Simulation summary

formula & space group & theory & spin moment of Ni [μB] & lab value \\
\hline
γ-Ni₃₁Si₁₂ & - & revPBE+D3 & 0.00 & - \\
CdCl2-type nickel chloride & - & r2SCANh & 1.66 & ordered moment = 2.11 μB (for Ni) \\
monoclinic nickel tungstate & - & RPBE & 1.54 & ordered moment = 2.25 μB (for Ni, by neutron diffraction, on a single crystal) \\
Ni2ZrAl & Fm-3m & LAK & 0.61 & - \\
Ni₂TiAl & Fm-3m & PBEsol & 0.00 & - \\
rhombohedral nickel(II) sulfide & - & vdW-DF3-opt2 & 0.00 & NiS (phase not stated): ordered moment = 1.7 μB (for Ni, antiferromagnetic phase, absolute moment) \\
polydymite (trinickel tetrasulfide) & - & PBE+U & 1.18 & - \\
O'3-NaNiO2 & C2/m & AM05 & 0.62 & ordered moment = 1 μB (monoclinic Jahn-Teller distorted layered structure, powder, for Ni, neutron diffraction) \\
nickel tantalate (NiTa₂O₆) & P4₂/mnm & LAK & 1.71 & ordered moment = 1.6 μB (for Ni, 1.5 K, neutron powder diffraction) \\
Ba3NiSb2O9 & P63mc & HSEsol & 1.68 & - \\